Compound & Symmetry & System & Functional & Remark & Result & measured \\
\hline
GaIn₄AlTe₃Se₃ & - & ultrathin sheet & GGA-PBE & - & orientationally averaged effective hole mass (harmonic average) 2.682 m_e & - \\
NiCoFe₂ & P4/mmm, no. 123 & biaxially strained by -1% in the (001) plane & GGA-PBE & doubtful & average in-plane stress (tensile positive) -1.140 GPa & - \\
ordered Hf₀.₅Zr₀.₂₅Ti₀.₂₅O₂ & R3m, no. 160 & - & GGA-PBE & - & atomic volume 10.7 Å3/atom & - \\
Al₂NP & P3m1, no. 156 & biaxially strained by -1% in the (112̄0) plane & GGA-PBE & - & (112̄0) out-of-plane strain 0.712 % & - \\
Co3NiSi4 & P21 & +1.5% biaxial strain in the (100) plane & r²SCAN & doubtful: the average over energy may be far from the value at the Fermi level itself, and can even change the other way & DOS within ~0.4 eV of EF 0.364 states/eV per atom & - \\
matlockite-type SrFCl & P4/nmm, no. 129 & biaxially strained by +2.4% in the (001) plane & GGA-PBEsol & - & ε(0) 9.6 & unstrained SrFCl (P4/nmm): static permittivity = 7 (along c) \\
InGa3O6 & Cm & +3.6% biaxial strain in the (100) plane & GGA-PBE & - & CBM effective mass 0.18 m_e & - \\
CrCuBa₂F₈ & Fmmm, no. 69 & - & GGA-PBEsol & - & total magnetic moment per atom 0.31 Bohr magnetons per atom & - \\